TaWS4 in P-6m2, Ta-site vanadium, biaxial ε∥ = +1% on (0001), doping level 1/4 | PBE+D3(BJ) | near-Fermi-level density of states (DOS, window half-width ≈ 0.4 eV) 0.306 states/eV per atom | electron spin polarization in an energy window around EF -8.57 % | total magnetization of the cell 1.663 Bohr magnetons | largest local magnetic moment (spin contribution) 0.981 Bohr magnetons
CuPt-type Ga2AsSb, neutral As monovacancy (VAs), 28-atom supercell | GGA-PBEsol | near-Fermi-level density of states (DOS, window half-width ≈ 0.4 eV) 0.235 states/eV per atom
Hf6CN3 in Pm, Hf-site Zr (ZrHf) (site 1 of 6), doped with 8.33% zirconium | GGA-PBEsol | near-Fermi-level density of states (DOS, window half-width ≈ 0.4 eV) 0.466 states/eV per atom
C14 YOs2, Y-site Hf (HfY), doped with 25% hafnium | GGA-PBEsol | near-Fermi-level density of states (DOS, window half-width ≈ 0.4 eV) 0.924 states/eV per atom
Pd4Sb4Te3Se in R3 | GGA-PBE | near-Fermi-level density of states (DOS, window half-width ≈ 0.4 eV) 0.434 states/eV per atom
hcp Re in P63/mmc | TPSS | near-Fermi-level density of states (DOS, window half-width ≈ 0.4 eV) 0.853 states/eV per atom
D019 yttrium trialuminide in P63/mmc, neutral Y monovacancy (VY), 24-atom supercell | GGA-PBEsol | near-Fermi-level density of states (DOS, window half-width ≈ 0.4 eV) 0.421 states/eV per atom
TiTa2NbAl12 in Pmmm, neutral Al antisite on the Ta site (AlTa), 32-atom supercell | AM05 (remark: doubtful: the average over energy may be far from the value at the Fermi level itself, and can even change the other way) | near-Fermi-level density of states (DOS, window half-width ≈ 0.4 eV) 0.307 states/eV per atom
Si3CGe2 in P3m1, Ge-site Sb (SbGe) (site 1 of 2), 1 in every 8 substituted | GFN1-xTB (tight binding) | near-Fermi-level density of states (DOS, window half-width ≈ 0.4 eV) 0.159 states/eV per atom
Mo3VS7Se in Cm, neutral Se antisite on the S site (Se_S) (site 3 of 7), 24-atom supercell | GFN1-xTB (tight binding) (remark: doubtful: it relaxed to a cell whose proportions differ from the given one's by over 8%) | near-Fermi-level density of states (DOS, window half-width ≈ 0.4 eV) 0.428 states/eV per atom
Pt3SSe5 in P3m1 | DFT-LDA | near-Fermi-level density of states (DOS, window half-width ≈ 0.4 eV) 0.253 states/eV per atom
hcp Rh in P63/mmc, neutral H interstitial, 36-atom cell | GGA-PBE | near-Fermi-level density of states (DOS, window half-width ≈ 0.4 eV) 1.680 states/eV per atom
Ti2WN3 in C2/m | DFT-LDA | near-Fermi-level density of states (DOS, window half-width ≈ 0.4 eV) 0.471 states/eV per atom
Re3MoO12 in Cmmm, O-site H (HO) (site 5 of 7), doped with 4.17% hydrogen | DFT-LDA (remark: doubtful) | near-Fermi-level density of states (DOS, window half-width ≈ 0.4 eV) 0.224 states/eV per atom
cupric oxide in P63mc | LAK | near-Fermi-level density of states (DOS, window half-width ≈ 0.4 eV) 0.972 states/eV per atom
ZrTiSi4 in P21/m, Ta substituting for Zr, 1 in 4 | r²SCAN | near-Fermi-level density of states (DOS, window half-width ≈ 0.4 eV) 0.285 states/eV per atom
TaNb2N3 in Amm2, neutral N monovacancy (VN) (next to 2 Nb and 4 Ta), 30-atom supercell | GGA-PBEsol | near-Fermi-level density of states (DOS, window half-width ≈ 0.4 eV) 0.220 states/eV per atom
Mg3CdCu8 in P-4m2 | GGA-PBEsol | near-Fermi-level density of states (DOS, window half-width ≈ 0.4 eV) 0.381 states/eV per atom | ΔE_mix vs. Fd-3m MgCu2 and Fd-3m CdCu2 -13.08 meV atom⁻¹
Ga2AlN2P in P3m1, N-site C (CN) (site 4 of 4), 1 in every 12 substituted | PBE+D3(BJ) | near-Fermi-level density of states (DOS, window half-width ≈ 0.4 eV) 0.066 states/eV per atom
Sn6Ge5Si in P1, neutral H at an interstitial site (H_i), 24-atom supercell | GGA-PBE (remark: doubtful) | near-Fermi-level density of states (DOS, window half-width ≈ 0.4 eV) 0.160 states/eV per atom
WGeSi in I4mm, Ge-site Sb (SbGe), 1 in every 9 substituted | GGA-PBE | near-Fermi-level density of states (DOS, window half-width ≈ 0.4 eV) 0.221 states/eV per atom
NbWS2Se2 in Pm, Se-site As (AsSe) (site 4 of 4), doped with 25% arsenic | DFT-LDA | near-Fermi-level density of states (DOS, window half-width ≈ 0.4 eV) 0.576 states/eV per atom
PbGe in F-43m | AM05 | near-Fermi-level density of states (DOS, window half-width ≈ 0.4 eV) 0.176 states/eV per atom | frequency of the highest optical mode at Γ in the computed cell 179.5 1/cm
stage-1 LiC6, (0001) biaxial strain, ε∥ = -3% | GGA-PBEsol | near-Fermi-level density of states (DOS, window half-width ≈ 0.4 eV) 0.163 states/eV per atom
ThTc2Si2 in I4/mmm, Si-site Ge (GeSi), +1.6% biaxial strain in the (001) plane (indexed on the ordered cell), 1 in 10 | GGA-PBEsol | near-Fermi-level density of states (DOS, window half-width ≈ 0.4 eV) 0.869 states/eV per atom
P in Cmce, neutral P interstitial, 24-atom cell | PBE+D3(BJ) | near-Fermi-level density of states (DOS, window half-width ≈ 0.4 eV) 0.207 states/eV per atom
CsCl-type LiAg in Pm-3m | GGA-PBE (remark: doubtful) | near-Fermi-level density of states (DOS, window half-width ≈ 0.4 eV) 0.269 states/eV per atom
Si5C3Ge2 in Cm | GGA-PBEsol | near-Fermi-level density of states (DOS, window half-width ≈ 0.4 eV) 0.132 states/eV per atom
HfSc3N4 in Pm-3m, O substituting for N (next to 2 Hf and 4 Sc), 1 in 16 | GGA-PBE | near-Fermi-level density of states (DOS, window half-width ≈ 0.4 eV) 0.158 states/eV per atom
Ti2Pt2AlAs in Pmn21, neutral As-on-Al antisite, 24-atom cell | GGA-PBEsol (remark: doubtful: the average over energy may be far from the value at the Fermi level itself, and can even change the other way) | near-Fermi-level density of states (DOS, window half-width ≈ 0.4 eV) 0.582 states/eV per atom
lithium metal in Cmcm | WC | near-Fermi-level density of states (DOS, window half-width ≈ 0.4 eV) 0.465 states/eV per atom | free-carrier plasma energy averaged over all directions 6.556 eV | mean ρ0 × λ over crystal directions 9.622 10⁻¹⁶ Ω m²; vs experiment: Li (Im-3m): plasma energy 6.4 eV (by fitting optical data)
PtSTe in P-3m1, Te-site Bi (BiTe), 1 in every 8 substituted | RPBE | near-Fermi-level density of states (DOS, window half-width ≈ 0.4 eV) 0.433 states/eV per atom